DFT results

Ca₈Co in Fm3̄m, -1.5% axial strain in the [110] direction by DFT-HSE06 => computed electronic band gap 0.0 eV
WMoO₆, sheet, -1% equibiaxial in-plane strain by DFT-r2SCAN (remark: doubtful) => electron affinity (EA) 7.7 eV
CsNaTa2O6 in Amm2 by HSE06@PBE => computed lowest direct band-gap energy E_dir 4.352 eV
TiNbCu₄Al₂ in P4/mmm by DFT-PBEsol => density of states N(E) averaged over approximately EF ± 0.4 eV 0.603 states/eV per atom, spin polarization around the Fermi energy 0.95 %, maximum local spin moment 0.418 Bohr magnetons
C₆N₄ (tetracyanoethylene) in P2₁/c by PET-OMat-S+D3(BJ) (machine-learned potential) => bulk modulus K 7 GPa
V₇W₅ in Cmmm by PET-OMat-S (machine-learned potential) => G_VRH 52.43 GPa, Young's modulus (Voigt–Reuss–Hill average) 145.7 GPa, isotropic Poisson ratio (VRH) 0.389, aggregate compressional wave velocity VP 4.886 km/s, polycrystalline transverse sound velocity 2.081 km/s, θD from elastic constants 286.7 K
Au₃InBi in P3m1, +3% biaxial strain in (0001), no Poisson relaxation by DFT-PBEsol (remark: doubtful) => strain energy per atom 22.71 meV/atom
AmO2 in I41/amd by SCAN+rVV10 => maximum local spin moment 5.401 Bohr magnetons
Ti₂Nb₃Co₅ in P4/mmm, at the lattice parameters of Ti₂Nb₃Ru₅ by r²SCAN+rVV10 => density of states N(E) averaged over approximately EF ± 0.2 eV 0.611 states/eV per atom, spin polarization around the Fermi energy 62.98 %, maximum local spin moment 1.747 Bohr magnetons
paraelectric lithium tantalate, strained +6.75% in shear between [0001] and [11̄00] by DFT-HSE06 => computed electronic band gap 4.7 eV [observed: unstrained LiTaO3 (R3c): band gap 4.7 eV]
In₄GaPAs₄ in Imm2 by DFT-r2SCAN => mass per unit volume 5.340 g/cc, average distance from each atom to its closest neighbor 2.547 angstrom, lattice parameter a 4.220 angstrom, cell parameter along the b axis 21.21 angstrom, c 5.973 angstrom, Ga-site bond length averaged over the 4 nearest neighbours 2.464 angstrom
hcp ruthenium in P6₃/mmc by DFT-HSE06 => atomic volume 13 A^3/atom [observed: volume 13.57 Å³/atom (diffraction)]
Mn₂AuSnS₄ in I4̄2m by DFT (LDA) => density of states N(E) averaged over approximately EF ± 0.2 eV 0.552 states/eV per atom, maximum local spin moment 3.502 Bohr magnetons
In₂HfBr₂I₄ in C2/m, under biaxial strain of +3% in the (100) plane by DFT-HSE06 => lattice parameter a 13.43 angstrom, cell parameter along the b axis 8.397 angstrom, c 8.400 angstrom, mass per unit volume 4.758 g/cc, average distance from each atom to its closest neighbor 2.893 angstrom, shortest Hf nearest-neighbour distance 2.552 angstrom
CoPSe (cobalt phosphoselenide) in P2₁/c by HSEsol => computed electronic band gap 0.8 eV
orthorhombic iron disulfide, -1.2% axial strain in the [010] direction by DFT-r2SCAN => atomic volume 13 A^3/atom [observed: unstrained FeS2 (Pnnm): volume 13.61 Å³/atom (diffraction)]
CoRh₆Ni in I4/mmm by PBEsol+DMFT => largest lasting magnetic moment of any d shell in the paramagnetic regime 0.911 Bohr magnetons, max. d-shell μ_inst 1.714 Bohr magnetons, ratio of the quasiparticle effective mass to the band mass 1.546
Ti₂VTe₄ in P1̄, under biaxial strain of +0.8% in the (001) plane by DFT-PBEsol => longest Ti bond length in the first coordination shell 2.908 angstrom, perpendicular strain ε⊥ along the (001) normal -0.759 %
Pd2CoSn4 in C2/m by MACE-MPA-0 (machine-learned potential) => bulk modulus K 71 GPa
YAgAl in P63/mmc by DFT-r2SCAN => mass per unit volume 5.722 g/cc, average distance from each atom to its closest neighbor 2.830 angstrom, lattice parameter a 4.589 angstrom, c 7.122 angstrom, Ag-site bond length averaged over the 3 nearest neighbours 2.649 angstrom
BaSr₂Ti₃O₉ in P3̄m1, +2.4% axial strain in the [112̄0] direction by SevenNet-0 (machine-learned potential) => atomic volume 13 A^3/atom
Si5Ge4Sn in Imm2 by DFT-r2SCAN => formation energy per atom 0.1 eV per atom
PdNiPtSi₂ in Pmc2₁, under biaxial strain of +2.4% in the (100) plane by DFT-HSE06 => density of states N(E) averaged over approximately EF ± 0.2 eV 0.115 states/eV per atom, strain energy per atom 10.31 meV/atom, mean in-plane normal stress in the tension-positive convention 4.933 GPa
AlGaN₂ in P3m1, +2.4% axial strain in the [0001] direction by GW (G0W0 from PBE) => computed lowest direct band-gap energy E_dir 4.035 eV